* Ga4 Hf5 [P6₃/mcm, hexagonal], with the lattice vectors of Hf₅Al₄: r2SCAN B0 114 GPa
* Al1 Au1 S2 [P4₂/m, tetragonal]: HSE06 calculated smallest direct gap 4.828 eV, GH 5.96 GPa, VRH Young's modulus 14.38 GPa, elastic tensor component C11 13.78 GPa, elastic tensor component C12 -3.56 GPa, elastic tensor component C13 4.77 GPa
* Fe2 In1 Y2 [Cmmm, orthorhombic], (010) plane strained biaxially by +0.8%: r2SCAN+rVV10 atomic volume 21 Å³ per atom
* Al1 Pd1 Ti1 [P6₃/mmc, hexagonal]: PBEsol N(E) within ~0.2 eV of EF 0.714 states/eV per atom
* Mo1 Nb2 O8 [Cmm2, orthorhombic], uniaxially strained by -2.4% along [010]: WC elastic strain energy 7.713 meV/atom, uniaxial stress σ (positive in tension) -7.229 GPa
* Ga3 Mg2 Si4 Sr2 Zn1 [Cm, monoclinic]: HSE06 calculated energy band gap 0.0 eV
* Hf6AlGaN [P3m1]: HISS calculated energy band gap 0.0 eV
* C1 Ge2 Mo1 W1 Y2 [Cm, monoclinic], [001] axis strained by +3%, remaining dimensions unchanged: PBEsol elastic strain energy 9.532 meV/atom, uniaxial stress σ (positive in tension) 5.951 GPa
* Mg2 Pb3 S2 Se3 [Imm2, orthorhombic]: HSE06 lattice constant a 4.051 angstrom, lattice parameter b 5.920 angstrom, unit cell dimension c 20.78 angstrom, calculated density 6.472 g/cm3, average nearest-neighbour interatomic distance 2.773 angstrom, shortest Pb nearest-neighbour distance 2.836 angstrom
* CH₆BF₄N₃ [R3m, rhombohedral], at a pressure of 3 GPa: HSE06+D3 calculated smallest direct gap 7.431 eV, directional harmonic mean hole mass ⟨1/mh*⟩⁻¹ 2.957 mₑ [expt.: CH6BF4N3 (R3m) at ambient pressure: optical gap = 6.42 eV (UV transmission cut-off edge)]
* Cu1 Mg1 Se4 Zn2 [I4̄2m, tetragonal], uniaxially strained by +2% along [100]: r2SCAN elastic strain energy 0.720 meV/atom, uniaxial stress σ (positive in tension) 0.459 GPa
* ordered Mg₀.₂Hg₀.₈S [P3m1, trigonal], P3m1 chemical order, 20% hetero-pairs: SevenNet-0+D3(BJ) (machine-learned potential) B0 54 GPa
* Br1 Po1 Sb1 [P3m1, trigonal]: r2SCAN+D3(BJ) electron effective mass m* 0.11 mₑ
* Ruddlesden-Popper K₃Zn₂F₇: r2SCAN formation energy -2.9 eV/atom
* La1 Si2 Sr1 Zn2 [P3̄m1, trigonal], (0001) plane strained biaxially by +0.75%: SevenNet-l3i5 (machine-learned potential) elastic strain energy 0.952 meV/atom, average in-plane normal stress (+ tensile, − compressive) 0.855 GPa
* Ge2 Mo1 Si4 Zr2 [C222, orthorhombic]: PBEsol atomic volume 16 Å³ per atom